Computed values

La2Rh2Sn [P4/mbm] by DFT-r2SCAN -> spectral extent of optical hyperbolicity 0.00 eV, mean ε2 over 800–2500 nm (interband only, no Drude term) 40
rhombohedral N₈NbY₃Zr₃ [No. 166] by DFT-r2SCAN -> unscreened Drude plasma energy 4.34 eV, lowest plasmon energy ħω_pl 1.67 eV, photon-energy span of the clear window above the plasmon 0.00 eV, solar absorptance α_s (opaque) 58 %, visible light transmittance of a 10 nm film 85 %, spectral extent of optical hyperbolicity 0.00 eV
hexagonal CuIn₃Pt₂Sc₃ [No. 189] by DFT-r2SCAN -> enthalpy of formation -0.88 eV atom⁻¹
Ca4Ti3SnSi4O20 [P-1] by DFT-r2SCAN -> shear modulus μ 69.7 GPa, tensile modulus 178 GPa, Poisson's ratio ν 0.28, ρ 3.79 g/cm3, B 126 GPa, universal anisotropy index (5G_V/G_R + K_V/K_R − 6) 1.5
tetragonal CrMg₃Pt₁₂ [No. 123] by DFT-r2SCAN -> density of states at the Fermi level with spin-orbit coupling 0.96 per eV per atom, cohesive energy with SOC 4.93 eV atom⁻¹
orthorhombic MgRhSi₃ [No. 44] by DFT-r2SCAN -> mean net atomic charge of Mg from Bader analysis 1.63 e, mean net atomic charge of Rh from Bader analysis -1.76 e, mean net atomic charge of Si from Bader analysis 0.05 e
tetragonal ordered BaMg₂Sn₁.₅Ge₀.₅ [No. 115] by DFT-r2SCAN -> lightness (L*) 73, CIELAB a* -3, CIE b* -8, chroma C* 9
CrVO4 [P21] by r2SCAN+U -> volume 10.0 Å³/atom; vs experiment: CrVO4 (Cmcm): volume 11.38 Å³/atom (diffraction)
orthorhombic AsLaS [No. 62] by r2SCAN shifted to the HSE06 gap -> theoretical blueshift of the absorption onset from the bandgap 0.48 eV, lowest photon energy with direct absorption coefficient α_dir ≥ 10 μm⁻¹ 2.16 eV, direct optical absorption coefficient α at λ = 589 nm 6.1 per μm, ideal solar cell efficiency η (thickness L = 0.5 μm, direct absorption) 16.0 %
monoclinic ordered Ba₀.₅Sr₀.₅SbAs [No. 6] by r2SCAN+rVV10 -> smallest arsenic–arsenic separation d_min 2.53 Å, smallest antimony–antimony separation d_min 2.89 Å, minimum Sr–As interatomic distance 3.30 Å, minimum Ba–As interatomic distance 3.38 Å
monoclinic GeInO₃ [No. 15] by DFT-r2SCAN -> theoretical E_g 2.19 eV
Ca2Pt2Ga [Immm] by DFT-r2SCAN -> average atomic basin volume of calcium from Bader analysis 13.8 Å3, average atomic basin volume of platinum from Bader analysis 29.1 Å3, average atomic basin volume of gallium from Bader analysis 19.7 Å3
high-temperature clinoenstatite (MgO₃Si) by DFT-r2SCAN -> V_zz(Si) -4.03 ×10²¹ V/m², EFG asymmetry (Si) 0.40
orthorhombic In₂Se₂SrTe₂ [No. 66] by r2SCAN+rVV10 -> effective electron mass in the a direction 0.24 mₑ, m_e* along c 0.82 mₑ, b-axis electron effective mass 3.0 mₑ
tetragonal GeHf₂ [No. 140] by DFT-r2SCAN -> shear modulus μ 102 GPa, tensile modulus 247 GPa, Poisson's ratio ν 0.21, ρ 12.4 g/cm3, B 142 GPa, universal anisotropy index (5G_V/G_R + K_V/K_R − 6) 0.08
monoclinic CaO₄Rb₂Zn₂ [No. 12] by DFT-r2SCAN -> energy separation between the two highest valence bands 0.00 eV
trigonal CoMnO₆W [No. 163] by r2SCAN+U -> magnitude of the Mn quadrupole coupling constant 3.57 MHz, highest zero-field quadrupole resonance frequency of the Mn nuclei 1.07 MHz, V_zz(W) 15.0 ×10²¹ V/m², EFG asymmetry (W) 0.00, V_zz(O) 5.67 ×10²¹ V/m², EFG asymmetry (O) 0.80
orthorhombic Bi₄Ti₃Y [No. 69] by DFT-r2SCAN (remark: metallic, and in good metals electrons carry most of the heat) -> bulk/shear modulus ratio 1.52, longitudinal sound velocity 3.92 km/s, shear-wave speed c_s 2.32 km/s, average speed of sound 2.57 km/s, T_D 267 K, κ_L,min 0.58 W/(m·K)
trigonal ordered Cs₁.₅Na₀.₅BeCl₄ [No. 164] by r2SCAN+rVV10 shifted to the HSE06 gap -> ordinary refractive index at 589 nm 1.66, c-axis refractive index at 589 nm 1.67
monoclinic La₂Na₃NpSe₆ [No. 12] by r2SCAN+rVV10 shifted to the HSE06 gap -> n(589 nm, E ⊥ ab) 2.35, index of refraction along a at a wavelength of 589 nm 2.72, refractive index n along [010] at λ = 589 nm 2.72
orthorhombic S₂Sc₄Si [No. 63] by DFT-r2SCAN -> reflectivity (450 nm) 41 %, reflectivity (550 nm) 39 %, reflectivity (633 nm) 39 %, reflectivity (650 nm) 39 %
monoclinic BeBr₄GaRb [No. 11] by r2SCAN+rVV10 -> m_h* (6° from a) 0.60 mₑ, hole eff. mass (6° from ab-plane normal) 4.1 mₑ, m*_h,b 5.3 mₑ
triclinic ordered BaSe₁.₅S₀.₅ [No. 1] by r2SCAN+rVV10 -> C44 8.0 GPa, C55 21.5 GPa, C66 11.8 GPa, C14 -2.4 GPa, C15 -0.2 GPa, C16 -0.3 GPa
tetragonal Cu₄ZnZr₅ [No. 123] by DFT-r2SCAN -> V_zz(Zn) -0.11 ×10²¹ V/m², EFG asymmetry (Zn) 0.00, magnitude of the Zn quadrupole coupling constant 0.311 MHz, highest zero-field quadrupole resonance frequency of the Zn nuclei 0.093 MHz
tetragonal Ga₄NbTi₅ [No. 123] by DFT-r2SCAN -> relative change in magnetic moment per unit volumetric strain, (dM/M)/(dV/V) 3.65, B 122 GPa
monoclinic PaRhTe₂ [No. 11] by r2SCAN+rVV10 -> average atomic basin volume of rhodium from Bader analysis 19.2 Å3, average atomic basin volume of protactinium from Bader analysis 20.4 Å3, average atomic basin volume of tellurium from Bader analysis 38.2 Å3
tetragonal Cu₃La₂P₄Pd [No. 115] by DFT-r2SCAN -> n(La 5d) per atom summed over filled states 2.2, n(La 4f) per atom summed over filled states 0.2, mean energy of the filled lanthanum 4f states measured from the Fermi level -2.03 eV, n(Pd 4d) per atom summed over filled states 9.3, mean energy of the filled palladium 4d states measured from the Fermi level -3.38 eV, n(Cu 3d) per atom summed over filled states 9.7
TiPdCuAu [I-4m2] by DFT-r2SCAN -> mean net atomic charge of Ti from Bader analysis 1.54 e, mean net atomic charge of Pd from Bader analysis -0.66 e, mean net atomic charge of Cu from Bader analysis 0.00 e, mean net atomic charge of Au from Bader analysis -0.89 e
orthorhombic Mg₉Sr₃Zn₂ [No. 71] by DFT-r2SCAN -> minimum Mg–Zn interatomic distance 2.89 Å, smallest magnesium–magnesium separation d_min 2.91 Å, minimum Sr–Mg interatomic distance 3.48 Å, minimum Sr–Zn interatomic distance 3.57 Å
Sr2Ga3Al5 [P-4m2] by DFT-r2SCAN -> ε_2 at 0.5 eV excluding the intraband (Drude) term 30, ε_2 at 0.75 eV excluding the intraband (Drude) term 18, ε_2 at 1 eV excluding the intraband (Drude) term 19, ε_2 at 1.25 eV excluding the intraband (Drude) term 20, ε_2 at 1.5 eV excluding the intraband (Drude) term 23, ε_2 at 2 eV excluding the intraband (Drude) term 33
orthorhombic Ag₄GaMg₃ [No. 71] by DFT-r2SCAN -> n(Ag 4d) per atom summed over filled states 9.9, mean energy of the filled silver 4d states measured from the Fermi level -5.23 eV, n(Ga 4s) per atom summed over filled states 1.7, mean energy of the filled gallium 4s states measured from the Fermi level -6.22 eV, n(Ga 4p) per atom summed over filled states 3.3, mean energy of the filled gallium 4p states measured from the Fermi level -2.74 eV
Na2AgF4 [P21/c] by DFT-r2SCAN -> CBM effective mass 28.00 mₑ